DFT results

[HSE06] Cd3S2Se (P3m1, trigonal): calculated band gap = 1.65 eV
[LDA] ordered Mg0.5Zn0.5O (Pmc21, orthorhombic), (010) slab, 11.4 Å film: calculated band gap = 1.93 eV [experimental value: Mg0.5Zn0.5O (alloy, P63mc): band gap 4.5 eV (film)]
[r2SCAN] Ru-Cu-Al compound Ru2Cu3Al5 (C2/m, monoclinic), (100) slab, 6.1 Å film: calculated band gap = 0.00 eV
[PBEsol] Na-Tl compound NaTl (Fd-3m, cubic), (001) slab, 3.7 Å film: calculated band gap = 0.00 eV
[HSE06] diamond cubic Si (Fd-3m): calculated band gap = 1.24 eV [experimental value: band gap 1.17 eV (0 K)]
[HSE06@PBE] Pb3SSe2 (Immm, orthorhombic), (001) slab, 19.6 Å film (remark: doubtful: the step to a band edge, which was taken from another method's bands, may not hold here): calculated band gap = 0.75 eV
[HSE06@PBE] CuPt-ordered Ga2PAs (R3m): calculated band gap = 1.78 eV [experimental value: Ga2PAs (alloy, F-43m): band gap 2.0 eV (300 K)]
[HSE06@PBE] ordered In0.5Ga0.25Al0.25N (P3m1, trigonal): calculated band gap = 1.53 eV
[HSE06] TiSiO4 (I-4m2, tetragonal): calculated band gap = 3.62 eV
[LDA] GeBi2S2Te2 (R-3m, rhombohedral) (remark: doubtful): calculated band gap = 0.00 eV
[HSE06@PBE] ordered SrHf0.5Zr0.5O3 (P21/c, monoclinic), (001) slab, 8.8 Å film: calculated band gap = 5.10 eV
[HSEsol] HfSi2C3 (Cmc21, orthorhombic), (110) slab, 14.9 Å film: calculated band gap = 1.04 eV